Calculated properties

When lanthanum lutetium scandium oxide (La3LuSc2O9) (P3m1, trigonal) is calculated with SevenNet-0 (machine-learned potential), the energy of formation is -3.4 eV per atom. We ran HSE06+D3(BJ) on Sr3Bi2S4Te2 (R-3m) and found that its mean electron mass is 0.20 electron masses. When ordered Ba0.25Ca0.75O (Cmmm, orthorhombic) is calculated with MACE-MPA-0 (machine-learned potential), the energy of formation is -2.9 eV per atom. We ran r2SCAN+D3(BJ) on C7H4Br2O (P21/m, monoclinic) ((010) plane strained biaxially by +3%, remaining dimensions unchanged) and found that its mean electron mass is 4.81 electron masses. When SrPtCuGe2 (I-4m2) is calculated with MACE-MPA-0 (machine-learned potential), the shear modulus (Hill average) is 22.86 GPa, the Young's modulus (Hill average) is 62.02 GPa, the elastic constant C11 is 128.6 GPa, the elastic constant C12 is 24.70 GPa, the elastic constant C13 is 60.58 GPa and the elastic constant C33 is 100.1 GPa. When Sr3Sn2GeF18 (R32) is calculated with HSE06, the calculated band gap is 8.0 eV. We ran HSE06 on mercury cadmium tin sulfide (Hg2CdSn2S5) (R3m, rhombohedral) (with the lattice vectors of Pb2CdSn2S5) (remark: doubtful: the cells may differ in a second way, such as a distortion that only some of them made, so their differences needn't come from the stated change) and found that its calculated smallest direct gap is 0.694 eV. When 2H-CuYO2 (P63/mmc, hexagonal) (biaxial ε∥ = -1.2%, (10-10) plane) is calculated with LDA, the mean electron mass is 0.78 electron masses. We ran HSE06 on Co4AgRu5 intermetallic (P4/mmm, tetragonal) (uniaxial ε_[100] = +2%, ε⊥ = 0) and found that its calculated band gap is 0.0 eV. We ran optB88-vdW on Cs2Li2ZrSe4 (C222) and found that its calculated band gap is 2.5 eV. We ran TM on Sc5LaSiSe3S2 (Cm, monoclinic) (remark: doubtful: it includes the strain energy of another functional's geometry) and found that its energy of formation is -1.7 eV per atom. We ran PET-OMat-S (machine-learned potential) on Mn3S2Se (P63mc, hexagonal) and found that its bulk modulus is 54 GPa. When FePt3 (I4/mmm) is calculated with mBEEF (remark: doubtful: it includes the strain energy of another functional's geometry), the energy of formation is -0.3 eV per atom. As measured, FePt3 (Pm-3m) has a formation enthalpy of -82.6 kJ/mol (give or take 0.024). We ran PET-OMAD-S (machine-learned potential) on PtNb2S6 (P-1) (P-1 order) (remark: doubtful: it includes the strain energy of another functional's geometry) and found that its energy relative to the C2/m order is -8.336 meV/atom. We ran PBEsol on Sc2TeS (R-3m) and found that its density is 5.063 g/cm³, its mean distance to the nearest neighbour is 2.650 Å, its lattice constant a is 3.820 Å, its lattice constant c is 19.43 Å and its mean distance from the Sc site to its 3 nearest neighbours is 2.549 Å. When SbSeI (Pnma) (+1.5% biaxial strain in the (001) plane) is calculated with rev-vdW-DF2, the volume is 33 Å³ per atom. Experimentally, unstrained SbSeI (Pnma) has a volume of 31.15 Å³/atom (diffraction).